- Ag2GaAlO4 in Pc: HSE06 theoretical band gap 2.16 eV
- Gd2ReO5 in P4/n: HSE06 theoretical band gap 2.05 eV
- NpAl4 in Imma: r2SCAN theoretical band gap 0.00 eV
- LiPbI3 in R-3: HSE06 theoretical band gap 3.59 eV
- CuHg2GaTe4 in I-42m: r2SCAN+rVV10 (remark: without spin-orbit coupling) theoretical band gap 0.06 eV
- cubic perovskite SrTiO3: DD-RSH-CAM with spin-orbit coupling theoretical band gap 4.28 eV; vs experimental value: band gap = 3.3 eV (perovskite)
- Ni5(TeO3)4Br2 in C2/c: r2SCAN+U+rVV10 theoretical band gap 3.04 eV
- Pb3V2O8 in R-3m, no spin: r2SCAN+U theoretical band gap 3.38 eV
- InAsS4 in I-4: HSE06 theoretical band gap 3.04 eV
- Te2SeO7 in Pmn2_1: r2SCAN+D4 theoretical band gap 3.66 eV
- Al2Te3 in Cc: r2SCAN+rVV10 theoretical band gap 1.71 eV; vs experimental value: Al2Te3 (phase not stated): band gap = 2.5 eV
- RbSb in P2_1/c: G0W0 with spin-orbit coupling theoretical band gap 1.49 eV; vs experimental value: RbSb (P212121): band gap = 0.88 eV
- ZnAl2GeN4 in I-42m: HSE06 theoretical band gap 4.25 eV
- Ca5Rh2Hg in I4/mcm: r2SCAN theoretical band gap 0.00 eV
- In2HfF6 in P-3m1: an optimally tuned hybrid with spin-orbit coupling theoretical band gap 2.49 eV
- Ti3InN in P4/mmm, nonmagnetic calculation: r2SCAN theoretical band gap 0.00 eV
- Ba2SiS4 in Pnma: G0W0 with spin-orbit coupling theoretical band gap 4.90 eV
- Ca3Mo2O7 in Cmc21: r2SCAN+U theoretical band gap 1.42 eV
- MnFeGa2 in P4/mmm: r2SCAN theoretical band gap 0.00 eV
- K2CuNbSe4 in Fddd: r2SCANh theoretical band gap 2.51 eV
- Cs2SeS in P2_1/c: G0W0 with spin-orbit coupling theoretical band gap 3.72 eV
- La35LuMo6O72 in P1: HSE06 theoretical band gap 3.71 eV
- wurtzite MgTe: HSE06 theoretical band gap 3.31 eV; vs experimental value: band gap = 3.49 eV (β, wurtzite, direct)
- BaNiTeO6 in P312: HSE06 theoretical band gap 3.17 eV
- CdZn15Si8O32 in P1: r2SCANh theoretical band gap 4.24 eV
- Y12Sn5S28 in P1: HSE06 theoretical band gap 2.48 eV
- SrTi3N in P4/mmm: HSE06 theoretical band gap 0.00 eV
- Sr7CoRh8Te8O48 in P1: r2SCAN theoretical band gap 0.27 eV
- HgTeO3 in P-1: HSE06 theoretical band gap 3.56 eV
- CaLu2ZrN4 in Fmm2: HSE06 theoretical band gap 1.55 eV
- protoenstatite (MgSiO3): DD-RSH-CAM theoretical band gap 9.12 eV; vs experimental value: MgSiO3 (enstatite, Pbca): band gap = 8.8 eV (300 K, normal-incidence specular reflectance)
- Pb11BeSn4Te16 in P1: HSEsol (remark: without spin-orbit coupling) theoretical band gap 0.37 eV